The (11-20) surface of GaAlSb2 (P3m1) (11.0 Å film) was studied in PBE0@PBE, where its calculated VBM–CBM gap equals 2.04 eV.
ZrSiO<sub>4</sub> (C2) was studied in DFT (PBEsol), where its ρ<sub>calc</sub> equals 2.171 g/cm^3, its mean nearest-neighbour (NN) spacing equals 1.705 Å, its a-axis lattice constant equals 5.847 Å, its b equals 10.13 Å, its unit-cell edge length c equals 9.471 Å and its conventional unit-cell parameter β equals 90.00 degrees. Measurements on ZrSiO4 (phase not stated) find a density of 4.7 g/cm³.
Within DFT (PBEsol), LiPt6Cd (P4/mmm) is found to have a near-Fermi-level density of states (DOS, window half-width ≈ 0.4 eV) of 0.709 states/eV per atom.
Sn substituting for Sb in SrCuSb (P63/mmc) (1 in 8) was studied in DFT (PBEsol) (remark: doubtful), where its energy of substitution equals 0.77 eV.
Within PBEsol+D3(BJ), S substituting for P (site 2 of 2) in Zn2Sn2P3As (C2) (under -1% of biaxial strain in the (010) plane ({100} on the underlying tetragonal axes), 8.33% S) is found to have a calculated largest eigenvalue gap in the neighborhood of the Fermi level of 0.406 eV and a calculated electronic gap between occupied and empty levels of 0.000 eV.
The point defect C<sub>N</sub> in ZrMoN<sub>2</sub> (P-6m2) (sublattice concentration 1/18) was studied in r2SCAN+D3(BJ), where its energy of substitution equals 0.93 eV.
Within DFT (r2SCAN), the point defect C<sub>N</sub> (site 2 of 6) in TaVN<sub>2</sub> (Cm) (8.33% C doping) is found to have a near-Fermi-level density of states (DOS, window half-width ≈ 0.4 eV) of 0.175 states/eV per atom.
Within DFT (PBEsol), NiAgCu2 (I-4m2) is found to have an E<sub>f</sub> of 0.13 eV/atom.
The (110) surface of LiInO2 (I41/amd) (4.6 Å film) was studied in rVV10, where its calculated VBM–CBM gap equals 0.93 eV. Measurements on LiInO2 (I41/amd) find an optical gap of 4.0 eV (from a Tauc plot, at an unstated temperature, by diffuse reflectance, on a powder).
Within DFT (r2SCAN), V substituting for Ta in TaP (I41md) (1 in 18) is found to have an a-axis lattice constant of 3.312 Å, a unit-cell edge length c of 11.42 Å, an average bond length at the dopant site (6 nearest neighbors) of 2.476 Å and a relative change in volume per atom of -0.700 %.
the (11-20) NaYbS<sub>2</sub> surface (R-3m) (slab thickness = 5.9 Å) was studied in DFT (PBE), where its mean nearest-neighbour (NN) spacing equals 2.657 Å, its distance between the top and bottom atomic planes of the slab equals 3.981 Å and its shortest interatomic distance d<sub>min</sub> equals 2.557 Å.
Within PET-OMat-S (machine-learned potential), the point defect Cd<sub>Sn</sub><sup>×</sup> (site 3 of 5) in CdSn<sub>5</sub>S<sub>6</sub> (Pm) (24-atom supercell, referenced to the pure elements) (remark: doubtful: it includes the strain energy of another functional's geometry) is found to have a defect formation enthalpy ΔH<sub>f</sub> of 0.28 eV.
The point defect H<sub>O</sub> (3-fold site) in MgZnGe<sub>2</sub>O<sub>6</sub> (R3) (sublattice concentration 1/24) was studied in r2SCAN+D3(BJ)-ATM (remark: doubtful: it includes the strain energy of another functional's geometry), where its energy of substitution equals 6.16 eV.
the (110) GaP surface (slab thickness = 3.9 Å) was studied in DFT (PBEsol), where its conduction band minimum below the vacuum level equals 3.82 eV. When it is measured, the electron affinity is 3.74 eV ((110) face, photoemission ionisation energy less the band gap).
Within PBE0@PBE, the (11-20) surface of GaAlB2N4 (P3m1) (7.2 Å film) is found to have a valence band maximum below the vacuum level of 6.29 eV.
The (110) surface of CuSe (F-43m) (5.7 Å film) was studied in DFT (r2SCAN), where its surface energy equals 0.56 J/m².